Calculated properties

Task: estimate the r²SCAN+rVV10 result for Pd2Te3 [R-3m, No. 166].
Answer: average volume per atom 23.6 A^3/atom

Q: What does HSE06 give for K5DyO4 [Pmmn, No. 59]?
A: The average volume per atom is 22.3 A^3/atom.

Task: estimate the r²SCAN result for a neutral vacancy on the nitrogen sublattice (VN) in LiHf2N3 [P-3m1, No. 164] (under nitrogen-rich conditions).
Answer: ΔEf 4.36 eV

Task: estimate the r²SCAN result for Ca4Ta2O9 [P21/c, No. 14].
Answer: modulus of rigidity 77 GPa and Young's modulus 195 GPa

Q: What does r²SCAN give for the (311) surface of V3Co4Be7Si [Fm-3m]?
A: The surface energy σ is 2.76 J m-2.

Q: What does r²SCANh give for Ga15RhSn8O40 [P1]?
A: The average volume per atom is 11.9 A^3/atom.

Task: estimate the r²SCAN+U result for SrLaPrCo2ThO8 [P4mm, No. 99].
Answer: heat of formation -3.01 eV per atom

Task: estimate the r²SCAN result for Li7AlNb2O10 [P2/c, No. 13].
Answer: bulk modulus 104 GPa

Task: estimate the r²SCAN+D4 result for the (100) surface of BiCu2SbSe2S2 [Pmn21].
Answer: ionization potential 4.99 eV

Task: estimate the r²SCAN result for Mg2PdF6(110) [P42/mnm, No. 136].
Answer: surface energy σ 0.69 J m-2

Q: What does r²SCAN+U give for Ca2HfTiO6 [P21/c, No. 14]?
A: The calculated smallest direct gap is 3.59 eV and the calculated band-gap energy (incl. SOC) is 3.56 eV.

Q: What does r²SCAN, Reuss's bound at 300 K give for Mg5Zn3O8 [P4/mmm]?
A: The r2SCAN-calculated K_Reuss at 300 K is 166.8 GPa.

Task: estimate the a calculation of effective masses (r²SCAN on HSE06's structure, without spin-orbit coupling) result for BiB3O6 [Pca21, No. 29].
Answer: conduction-band density of states effective mass 2.38 m0, valence-band DOS effective mass 5.29 m0, direction-averaged hole mass 2.10 m0, minimum interband spacing to the next-higher band over near-edge electron states 0.00 eV, lightest principal electron mass 1.42 m0 and largest principal value of the conduction-band effective mass tensor 2.59 m0

Task: estimate the r²SCAN+D4 result for Nb5Te2Br8 [C2/m, No. 12].
Answer: calculated band gap 0.10 eV

Task: estimate the HSE06 result for Sr2CuGaO3S [P4/nmm, No. 129].
Answer: calculated smallest direct gap 2.06 eV and calculated band-gap energy (incl. SOC) 2.05 eV
In the lab, it shows a band gap of 2.43 eV (powder, diffuse reflectance).

Task: estimate the r²SCAN result for YHf2Re6 [I41/amd].
Answer: total magnetic moment per atom 0.00 μB per atom

Q: What does r²SCAN+rVV10 give for HgInPSe [R3m, No. 160]?
A: The average volume per atom is 27.0 A^3/atom.

Task: estimate the r²SCAN result for SiCH2 [P3m1, No. 156].
Answer: heat of formation -0.18 eV per atom

Q: What does r²SCAN+U+rVV10 give for Fe3Si4O10(OH)2 [P1, No. 1]?
A: The average volume per atom is 11.0 A^3/atom.

Q: What does r²SCAN, from the elastic constants give for Zr7TiNi8BAs7 [Cm, No. 8]?
A: The polycrystalline longitudinal sound velocity is 5.91 km/s, the shear-wave speed in the polycrystal is 3.17 km/s and the ΘD (elastic) is 429 K.

Q: What does HSE06 give for Na2Sr2CaSnO6 [Fddd, No. 70]?
A: The calculated smallest direct gap is 4.31 eV and the calculated band-gap energy (incl. SOC) is 4.31 eV.

Task: estimate the r²SCAN result for SnO2 [Pnma, No. 62].
Answer: crystal density 6.34 g/cm3 and cohesive energy Ec 4.75 eV per atom
Measurements on SnO2 (P42/mnm) find a density of 6.99 g/cm³ and a cohesive energy of 4.76 eV per atom (heats of formation).

Q: What does r²SCAN give for MnCo3NiAl5 [R3m, No. 160]?
A: The modulus of rigidity is 93 GPa and the Young's modulus is 234 GPa.

Q: What does r²SCAN give for Ni2In2Ga [P-3m1, No. 164]?
A: The heat of formation is -0.28 eV per atom.

Task: estimate the PBE0 result for Ac2MgHfO6 [R-3].
Answer: total magnetic moment per atom 0.00 μB per atom

Q: What does r²SCAN, from the Fermi surface give for TaCoSi [Pnma]?
A: The average unscreened plasma frequency is 1.48 eV.

Q: What does r²SCAN give for In2GaO4F [Pnma]?
A: The heat of formation is -2.04 eV per atom.

Task: estimate the r²SCAN result for Sc5O7 [C2/m, No. 12].
Answer: bulk modulus 193 GPa

Task: estimate the r²SCAN result for CsLa2RuTe2(11-23) [P-3m1, No. 164].
Answer: surface energy σ 0.02 J m-2

Q: What does r²SCAN give for Lu3ZnPO3F2 [R-3m, No. 166]?
A: The average volume per atom is 13.7 A^3/atom.

Q: What does r²SCAN give for the (221) surface of Hf3GeO8 [P-43m]?
A: The surface energy σ is 1.65 J m-2.

Q: What does r²SCAN+rVV10 give for Si3PH [P3m1]?
A: The interlayer sliding barrier is 1.52 meV Å⁻² and the sliding energy barrier (higher value if there are two interlayer gaps) is 1.52 meV Å⁻².